C8H9NO5S (P-1): calculated and measured properties

Volume. Measurements give 10.06 Å³/atom (130 K, diffraction). Calculations give 9.39 Å³/atom with r²SCAN+rVV10.